Calculated properties

| Crystal | Space group | System | Method | Remark | Result | experiment |
|---|---|---|---|---|---|---|
| ordered Si0.5Sn0.5 | P63mc | - | GFN1-xTB (tight binding) | - | average volume per atom 27.5 Å^3/atom | - |
| NbHf2N3 | Cmmm | - | r2SCAN+rVV10 | doubtful: it includes the strain energy of another functional's geometry | heat of formation -1.77 eV per atom | - |
| GeSi2 | P3m1 | -1% uniaxial strain parallel to [0001] | Tersoff (force field) | - | frequency of the lowest Γ-point optical mode (negative values denote imaginary frequencies) 105.0 cm⁻¹ | - |
| PbSi4CGe4 | R3m | - | rev-vdW-DF2 | - | D(E) averaged from about 0.2 eV below to about 0.2 eV above EF 0.236 states/eV per atom | - |
| SnGe2O6 | C222 | - | SevenNet-l3i5 (machine-learned potential) | - | average volume per atom 18.7 Å^3/atom | - |
| MgCd3Zn2S6 | P3m1 | - | PBE+D3(BJ) | doubtful: it includes the strain energy of another functional's geometry | heat of formation -0.88 eV per atom | - |
| VTa5C6 | Pmmm | - | rev-vdW-DF2 | - | D(E) averaged from about 0.4 eV below to about 0.4 eV above EF 0.402 states/eV per atom | - |
| Nb | Im-3m | - | MACE-MPA-0 (machine-learned potential) | - | average volume per atom 18.2 Å^3/atom | volume = 18.56 Å³/atom (diffraction) |
| TaNb2TiC4 | P2/m | +4.5% uniaxial strain parallel to [100] | LAK | - | D(E) averaged from about 0.2 eV below to about 0.2 eV above EF 0.332 states/eV per atom | - |
| In5NP2As2 | R3m | - | PET-OMAD-S (machine-learned potential) | - | K0 65 GPa | - |
| V2LuLaO8 | I-4m2 | - | PBE | - | heat of formation -2.98 eV per atom | - |
| Cr6PSb5 | R32 | - | PBE | - | D(E) averaged from about 0.4 eV below to about 0.4 eV above EF 0.627 states/eV per atom; DOS spin polarization near EF 16.70 %; largest local magnetic moment (spin contribution) 2.380 μ_B | - |
| spinel Ni2ZnO4 | - | spin polarisation off | PBEsol | - | average volume per atom 9.7 Å^3/atom | - |
| ZnCdMgO3 | P3m1 | (11-20) in-plane biaxial strain of +2% | HSE06@PBE | - | theoretical bandgap 2.49 eV | - |
| Nb2ZrHfSi4 | Pmmm | - | PBEsol | - | D(E) averaged from about 0.2 eV below to about 0.2 eV above EF 0.502 states/eV per atom | - |
| wurtzite BP | P63mc | - | LDA | - | average volume per atom 11.4 Å^3/atom | BP (F-43m): volume = 11.77 Å³/atom (diffraction) |